crystal  symmetry  method  mean atomic volume [A^3/atom]  experiment
Ba₃Ca₄Au₄  Immm  r2SCAN+rVV10  32  -
Ag2CdGeS4  Pc  HSE06  23  -
K₅AgO₂Se  P4/mmm  r2SCAN+rVV10  28  -
MgPt₄Cu  Cmmm  r2SCAN  15  -
BaCa₃Ti₈F₄₀  Cm  PBE0  17  -
Li₇Hg₂  P3̄m1  r2SCAN  17  -
NdCoSi₂  Cmcm  r2SCAN  17  -
C49-titanium disilicide  -  r2SCAN-L  14  TiSi2 (Fddd): volume 14.14 Å³/atom (diffraction)
Bi₁₅Mg₃₂PO₇₂  P3  r2SCAN  11  -
Ba(VO)₂(PO₄)₂  Cc  r2SCAN+U  12  Ba(VO)2(PO4)2 (P21/c): volume 13.01 Å³/atom (diffraction)
La₆CoPb₂  Amm2  r2SCAN  32  -
tungsten disulfide  P6₃/mmc  HSE06+D3  17  volume 17.68 Å³/atom (diffraction)